Simulation summary

According to DFT (r2SCAN), NaLaSn2O6 [Fm-3m] (at 10 GPa) has a volume of 12.5 Å³/atom.

According to rev-vdW-DF2, cubic potassium bismuthide [Fm-3m] (uniaxial strain ε = -1% along [110]) has a volume of 40.5 Å³/atom. As measured, unstrained K3Bi (P63/mmc) has a volume of 45.17 Å³/atom (diffraction).

According to DFT (r2SCAN), AuMnSi [F-43m] has a volume of 17.9 Å³/atom.

At the PET-OMAD-S (machine-learned potential) level, C15 LuNi<sub>2</sub> shows a volume of 14.2 Å³/atom. Experimentally, LuNi2 (Fd-3m) has a volume of 14.81 Å³/atom (diffraction).

At the PET-OMat-S (machine-learned potential) level, Bi<sub>2</sub>MnAlO<sub>6</sub> [P4/mmm] shows a volume of 11.4 Å³/atom.

According to PET-OMAD-S (machine-learned potential), Al<sub>4</sub>PAsSb<sub>2</sub> [R3m] has a volume of 25.2 Å³/atom.

At the DFT-PBE level, K2ZnZrO4 [F-43m] shows a volume of 22.4 Å³/atom.

At the DFT-PBEsol level, CaMgAsI [Pmm2] (biaxially strained by +1% in the (001) plane) shows a volume of 35.9 Å³/atom.

According to DFT (LDA), Pb<sub>2</sub>SnTiO<sub>6</sub> [P4mm] has a volume of 12.8 Å³/atom.

According to GFN1-xTB (tight binding), alpha-silicon nitride [P31c] (biaxially strained by +1.2% in the (0001) plane) has a volume of 11.6 Å³/atom. As measured, unstrained Si3N4 (P31c) has a volume of 10.49 Å³/atom (diffraction).

At the DFT (r2SCAN) level, TiVCN [R3m] shows a volume of 9.3 Å³/atom.

According to DFT-PBEsol, PZT 50/50 [P4mm] (biaxially strained by +2.4% in the (110) plane) has a volume of 13.9 Å³/atom.

According to DFT-PBE, TaAg<sub>3</sub> [Pm-3m] (uniaxial strain ε = -1.5% along [111]) has a volume of 18.0 Å³/atom.

According to DFT (r2SCAN), sodium yttrium chloride [R-3] has a volume of 26.3 Å³/atom. In the lab, Na3YCl6 (P21/c) shows a volume of 25.23 Å³/atom (293 K, diffraction).

At the DFT-PBE level, In<sub>2</sub>Al<sub>2</sub>P<sub>3</sub>As [R3m] (biaxially strained by -3.6% in the (0001) plane) shows a volume of 22.9 Å³/atom.

At the PET-OMat-S (machine-learned potential) level, PbTiO<sub>2</sub>S [P4/mmm] (at p = 7.5 GPa) shows a volume of 14.8 Å³/atom.

According to DFT-PBE, copper indium telluride [P3m1] has a volume of 31.3 Å³/atom. Experimentally, CuInTe2 (I-42d) has a volume of 29.33 Å³/atom (diffraction).

At the Stillinger-Weber (force field) level, HgZn3Te4 [Amm2] shows a volume of 29.6 Å³/atom.

At the DFT-PBEsol level, Li<sub>2</sub>PbHfSe<sub>4</sub> [Pmm2] shows a volume of 22.9 Å³/atom.

According to MACE-MPA-0 (machine-learned potential), fcc lanthanum has a volume of 36.8 Å³/atom. When La (Fm-3m) is measured, the volume is 37.30 Å³/atom (diffraction).

According to DFT-PBEsol, lithium bismuthate [R-3c] has a volume of 12.0 Å³/atom.

According to DFT-PBE, Mg<sub>3</sub>NiBi [P4<sub>2</sub>/mnm] has a volume of 21.5 Å³/atom.

According to MACE-MPA-0 (machine-learned potential), Li<sub>2</sub>Pb<sub>2</sub>Mg<sub>2</sub>O<sub>5</sub> [P-3m1] has a volume of 12.3 Å³/atom.

According to DFT-PBEsol, Y<sub>3</sub>InN<sub>4</sub> [Pmmm] has a volume of 13.9 Å³/atom.